DFT results

InAl2As3 [No. 44], fixed InAl2P3 cell / PBEsol / theoretical band gap E_g: 1.1 eV
NbSTe [P-6m2], +3.6% shear strain between [1-100] and [0001] / optB88-vdW / theoretical band gap E_g: 0.0 eV
Hg3Sb [Pmmm], at 2 GPa / PBE / theoretical band gap E_g: 0.0 eV
HAlO2 [No. 59] / PBEsol+D3 / theoretical band gap E_g: 5.0 eV
Mo2AlB2 [No. 65], fixed Mn2AlB2 cell / PBEsol / theoretical band gap E_g: 0.0 eV
LiAg3O2 [No. 72], (001)-plane biaxial strain: +2.25%, cell clamped out of plane / PBE+D3(BJ) / theoretical band gap E_g: 0.7 eV
cubic BZO / PBE0 / theoretical band gap E_g: 5.4 eV [experiment: band gap = 5.1 eV (powder, UV-vis diffuse reflectance)]
GaInNAs [No. 160], external pressure of 1 GPa / PBE+rVV10L / theoretical band gap E_g: 0.0 eV
cubic perovskite SrNbO3 [No. 221] / PBEsol / theoretical band gap E_g: 0.0 eV
AgInClBr [No. 38], uniaxial strain ∥ [100]: -1.5%, transverse dimensions constant / rev-vdW-DF2 / theoretical band gap E_g: 1.0 eV
OsCoSb4 [No. 10], +2% (001) biaxial strain / LDA / theoretical band gap E_g: 0.0 eV
Sr3NbTi2O9 [No. 123], (001)-plane biaxial strain: -4.5%, cell clamped out of plane / PBE / theoretical band gap E_g: 0.0 eV
Ga3N2As [No. 44] / PBE / theoretical band gap E_g: 0.0 eV
TiSSe [No. 156], fixed HfSSe cell / LDA (remark: doubtful: the gap is so narrow that the bands may be crossed or inverted) / theoretical band gap E_g: 0.0 eV
stannous oxide, 2D slab / PBE / theoretical band gap E_g: 2.5 eV
Si2SeCTe5 [No. 156] / LDA (VWN) / theoretical band gap E_g: 0.0 eV